| Compound | Space group | Case | Functional | Remark | Result | measured |
|---|---|---|---|---|---|---|
| GeSi3C | Cm, no. 8 | +2% biaxial strain in the (001) plane | GGA-PBEsol | - | density of states within about 0.2 eV of the Fermi level 0.046 states/eV per atom; energy relative to the unstrained cell 8.777 meV/atom; mean in-plane stress, positive in tension 4.198 GPa | - |
| Au2Ni3Sn2 | Cm, no. 8 | -1.6% uniaxial strain along [010] | GGA-PBE | - | lattice constant a 11.79 Å; lattice constant b 4.008 Å; lattice constant c 5.371 Å; density 11.31 g/cm³; mean distance to the nearest neighbour 2.552 Å; shortest distance from Ni to its first shell of neighbours 2.465 Å | - |
| Ni6GaAl | P4/mmm, no. 123 | at 4.5 GPa | GGA-PBEsol | - | volume 10.7 Å³ per atom | - |
| GaSc3O6 | R3, no. 146 | +0.5% biaxial strain in the (0001) plane | r²SCAN | - | lattice constant a 5.289 Å; lattice constant c 14.00 Å; density 4.415 g/cm³; mean distance to the nearest neighbour 2.021 Å; shortest distance from Ga to its first shell of neighbours 1.966 Å; longest distance from Ga to its first shell of neighbours 2.101 Å | - |
| Mn2FeTe3 | R-3c | at 2 GPa | GGA-PBEsol | - | density of states within about 0.4 eV of the Fermi level 1.101 states/eV per atom; spin polarisation near the Fermi level -32.33 %; largest spin moment on one atom 2.350 μB | - |
| GeSb2SeTe3 | - | nanosheet, +2.4% uniaxial strain in its plane, at right angles to a shortest lattice vector | GGA-PBEsol | doubtful | ionization potential 5.71 eV | - |
| W3Re | Pm-3n | -1.5% biaxial strain in the (001) plane | SevenNet-l3i5 (machine-learned potential) | - | energy relative to the unstrained cell 11.96 meV/atom; mean in-plane stress, positive in tension -8.085 GPa | - |
| L10 NiPt | - | - | GGA-PBEsol | - | density of states within about 0.2 eV of the Fermi level 1.535 states/eV per atom; mean Fermi velocity 3.166 10⁵ m/s; spin polarisation near the Fermi level -59.56 %; largest spin moment on one atom 0.765 μB | Ni0.5Pt0.5 (alloy, Fm-3m): ordered moment = 0.28 μB (for Ni, magnetic diffuse neutron scattering) |